First-principles data

1. TiCoCu$_{2}$S$_{4}$ (space group I$\bar{4}$2m, #121): DFT-HSE06 calculated direct gap E$_{g}$^dir 1.69 eV
2. Re(NH$_{3}$)$_{2}$O(OH)$_{2}$·2H$_{2}$O (space group C2, #5): DFT-HSE06 calculated direct gap E$_{g}$^dir 2.04 eV
3. MgCu$_{2}$O$_{4}$ (space group Imma, #74): r²SCAN+U K$_{0}$ 143 GPa
4. orthorhombic perovskite strontium molybdenum trioxide (space group Imma, #74): DFT-HSE06 calculated energy band gap 0.81 eV
5. CsFeO2 (space group Cc): DFT-HSE06 largest local moment 3.71 Bohr magnetons, saturation magnetization 0.00 T, lowest energy among non-FM spin configurations, referenced to FM -334 meV per magnetic atom [expt.: CsFeO2 (Pbca): ordered moment = 3.9 μB (for Fe, neutron powder diffraction)]
6. MoTi$_{3}$N$_{5}$ (space group P$\bar{1}$, #2): DFT-r2SCAN D$_{calc}$ 5.59 g/cm³, E$_{coh}$ per atom 6.31 eV atom⁻¹, DOS at E$_{F}$ 0.189 per eV per atom
7. CdKAs (space group Pnma, #62): DFT-r2SCAN K$_{0}$ 39 GPa
8. Hg$_{3}$O$_{2}$BF$_{4}$I$_{2}$ (space group P2$_{1}$/c, #14): r²SCAN+rVV10 modulus of rigidity (G) 6 GPa, elastic modulus 17 GPa
9. Pb2TiReO6 (space group C2/m): DFT-HSE06 calculated direct gap E$_{g}$^dir 1.66 eV, D$_{calc}$ 9.98 g/cm³, formation energy with respect to competing phases 58 meV/atom
10. HfCuRbS$_{3}$ (space group Cmcm, #63): DFT-r2SCAN atomic volume 22.4 Å³ per atom
11. SnTi$_{2}$O$_{6}$ (space group P$\bar{3}$1m, #162): r²SCAN+rVV10 D$_{calc}$ 5.36 g/cm³, formation energy with respect to competing phases 39 meV/atom, E$_{coh}$ per atom 6.24 eV atom⁻¹
12. α-aluminium oxide: the RPA on formation and cohesion (on r²SCAN's orbitals) compound formation energy from RPA total energies -3.41 eV atom⁻¹, E$_{coh}$ (RPA) 6.17 eV atom⁻¹ [expt.: formation enthalpy = -1675 kJ/mol (corundum, 298 K), cohesive energy = 3052 kJ/mol, or 6.326 eV per atom (α, 0 K, from formation enthalpies)]
13. Mg$_{2}$TiCN$_{4}$ (space group C2/m, #12): r²SCAN+rVV10 calculated direct gap E$_{g}$^dir 1.86 eV
14. monoclinic ZrO2 (space group P21/c): r²SCAN+U magnetization M 0.00 μ_B/atom
15. GeRuO$_{4}$ (space group I4$_{1}$md, #109): DFT-HSE06 calculated energy band gap 1.95 eV
16. ThHgSe$_{4}$ (space group P$\bar{1}$, #2): r²SCAN+rVV10 magnetization M 0.00 μ_B/atom
17. Ni2In-type barium dihydride: DFT-r2SCAN calculated energy band gap 2.28 eV
18. AlHg$_{3}$CuO$_{5}$ (space group Pc, #7): r²SCAN+rVV10 atomic volume 13.3 Å³ per atom
19. Zn$_{3}$O$_{2}$ (space group P3m1, #156): DFT-r2SCAN atomic volume 12.8 Å³ per atom
20. Mn$_{6}$Ta$_{5}$TiC$_{2}$ (space group I4$_{1}$md, #109): DFT-r2SCAN K$_{0}$ 151 GPa
21. HgRaFrSb(111) surface (space group F$\bar{4}$3m, #216): DFT-r2SCAN E$_{surf}$ 0.24 J m⁻²
22. FeLi$_{2}$O$_{3}$ (space group C2/m, #12): r²SCAN+U modulus of rigidity (G) 62 GPa, elastic modulus 157 GPa
23. CoCu$_{2}$SbO$_{5}$ (space group P2$_{1}$/c, #14): r²SCAN+U+rVV10 saturation magnetization 0.22 T, lowest energy among non-FM spin configurations, referenced to FM -26 meV per magnetic atom
24. TcFe2B (space group I-4): DFT-r2SCAN magnetization M 1.27 μ_B/atom